Computed values

r²SCAN+U run on CuF8V in P2/c, No. 13 finished: energy of formation = -2.3 eV/atom
r²SCAN+rVV10 run on Ag3CuF6 in R-3, No. 148 finished: lead of parallel spins over the best other order = -20 meV per magnetic atom
r²SCAN+D4 run on C3Cl4S2 in P2_1/m, No. 11 finished: calculated least direct gap = 1.93 eV
DFT (HSE06) run on chromium sulfide chloride (CrSCl) in Pmmn, No. 59 finished: band gap of the HSE06 run from which G0W0 starts = 1.94 eV
r²SCAN+rVV10 run on LiCdI3 in P-3m1 finished: calculated band gap = 1.7 eV
r2SCAN run on Ca2CuAs2 in P63/mmc finished: volume = 23 Å³/atom
PBE run on TaMo2Ge3Si3 in P4/nmm finished: density = 8.41 g/cm³, energy above competing phases = 37 meV/atom, cohesive energy = 5.38 eV/atom, states at Fermi level = 0.16 per eV per atom
r2SCAN run on Br9Cs3N2 in Imm2, No. 44 finished: density = 3.60 g/cm³, energy above competing phases = 77 meV/atom, cohesive energy = 2.56 eV/atom
r2SCAN run on Ba3Br3P in P2_1/m, No. 11 finished: energy of formation = -2.1 eV/atom
r2SCAN run on Rb2LiPO4 in Cmc21 finished: net moment = 0.0 μB/atom
r²SCAN+rVV10 run on MgIn2Se4 in R-3m finished: calculated band gap = 0.8 eV
r2SCAN run on sodium aluminum fluoride (Na3AlF6) in P2_1/c, No. 14 finished: shear modulus = 32.2 GPa, Young's modulus = 82 GPa; vs measured: shear modulus 27 GPa (polycrystal, 99.5% dense, resonance frequency and static compression), Young's modulus 68 GPa (polycrystal, 99.5% dense, resonance frequency and static compression)
r2SCAN run on lithium zinc thiophosphate (LiZnPS4) in I4_1, No. 80 finished: density = 2.56 g/cm³, energy above competing phases = 61 meV/atom, cohesive energy = 3.34 eV/atom
r2SCAN run on K4CdAs2 in R-3m finished: net moment = 0.0 μB/atom
r2SCAN run on B1 lanthanum arsenide finished: energy above competing phases = -270 meV/atom
r²SCAN+U run on Cr3F2O18V16 in P-1, No. 2 finished: largest atomic moment = 3.14 μB, magnetisation = 0.11 T
PBE run on Mg7Nd in Fm-3m, No. 225 finished: volume = 26 Å³/atom
r2SCAN run on BaBiPb2 in R-3m, No. 166 finished: volume = 35 Å³/atom
LDA run on lithium orthoniobate (Li3NbO4) in P6_3/mmc, No. 194 finished: net moment = 0.0 μB/atom
r²SCAN+rVV10 run on BaNNi in Cmcm, No. 63 finished: density = 5.70 g/cm³, cohesive energy = 4.56 eV/atom, states at Fermi level = 0.29 per eV per atom
DD-r²SCANH with spin-orbit coupling run on Cu6NaRbS4 in P-3m1, No. 164 finished: calculated band gap = 2.5 eV
r²SCAN+U run on CuF6Fe in P4_2/n, No. 86 finished: largest atomic moment = 3.99 μB, magnetisation = 0.35 T, lead of parallel spins over the best other order = 75 meV per magnetic atom
r²SCAN+rVV10 run on LaAcCl6 in Pmma finished: volume = 26 Å³/atom
r²SCAN+rVV10 run on Cu2MoSe4 in I-42m, No. 121 finished: density = 5.51 g/cm³, cohesive energy = 3.98 eV/atom
r2SCAN run on NiPbSc in Pnma, No. 62 finished: bulk modulus = 98 GPa
r2SCAN run on Li3Zn4Zr in I-42d, No. 122 finished: energy of formation = -0.2 eV/atom
HSE06+D3 run on thorium nitride bromide (ThNBr) in P4/nmm, No. 129 finished: volume = 20 Å³/atom
r2SCAN run on IN3OZr3 in Cmcm, No. 63 finished: volume = 16 Å³/atom
r²SCAN+U+rVV10 run on Mn2O4Pb in Ama2, No. 40 finished: calculated band gap = 1.6 eV
r²SCAN+D4 run on Lu2Te3 in Fddd finished: calculated band gap = 0.9 eV
r²SCAN+U run on AgF3Ni in Pmn2_1, No. 31 finished: net moment = 0.0 μB/atom
PBE run on cubic Laves phase Pd2Sr finished: volume = 21 Å³/atom; vs measured: volume 19.77 Å³/atom (diffraction)